r2SCAN+rVV10 predicts that rock-salt cesium fluoride (#225) has a volume of 26.3 Å³/atom. In the lab, it shows a volume of 27.11 Å³/atom (diffraction).
r2SCAN meta-GGA gives tetragonal W$_{2}$B (ditungsten boride) (#140) a volume of 12.2 Å³/atom. In experiments on W2B (I4/mcm), the volume is 12.26 Å³/atom (diffraction).
r2SCAN+rVV10 gives BiThTe (P4/nmm) a volume of 31.1 Å³/atom.
r2SCAN meta-GGA gives tetragonal Fe$_{15}$GaGe$_{4}$ (#123) a volume of 12.2 Å³/atom.
r2SCAN meta-GGA predicts that GdNi2P2 (I4/mmm) has a volume of 14.1 Å³/atom.
r2SCAN+rVV10 gives Bi2O3 (P-421c) a volume of 16.7 Å³/atom. In experiments on Bi2O3 (P-421c), the volume is 16.91 Å³/atom (diffraction).
r2SCAN+rVV10 gives cubic Mg$_{3}$SbN (#221) a volume of 16.3 Å³/atom.
r2SCAN meta-GGA gives PbAs2O6 (P-31m) a volume of 12.7 Å³/atom.
r2SCAN meta-GGA predicts that rhombohedral Sc$_{3}$N$_{2}$ (#166) has a volume of 14.2 Å³/atom.
r2SCAN meta-GGA gives rhombohedral B$_{13}$C$_{2}$ (#166) a volume of 7.4 Å³/atom.
r2SCAN+rVV10 predicts that monoclinic Na$_{2}$Pb$_{3}$S$_{4}$ (#12) has a volume of 27.0 Å³/atom.
HSE06 hybrid DFT gives triclinic Nb$_{2}$MoO$_{8}$ (#1) a volume of 14.0 Å³/atom.
r2SCAN meta-GGA predicts that monoclinic Ba2LaO6Ru (C2/m, no. 12) has a volume of 15.7 Å³/atom. As measured, Ba2LaO6Ru (P-1) has a volume of 15.59 Å³/atom (diffraction).
r2SCAN meta-GGA gives cubic Ti$_{7}$TaC$_{8}$ (#225) a volume of 10.3 Å³/atom.
r2SCAN+U predicts that rhombohedral Co$_{10}$Ge$_{3}$O$_{16}$ (#166) has a volume of 10.2 Å³/atom. Measurements on it find a volume of 10.18 Å³/atom (295 K, diffraction).
r2SCAN meta-GGA gives tetragonal HfVSi (#139) (spin polarization neglected) a volume of 15.9 Å³/atom.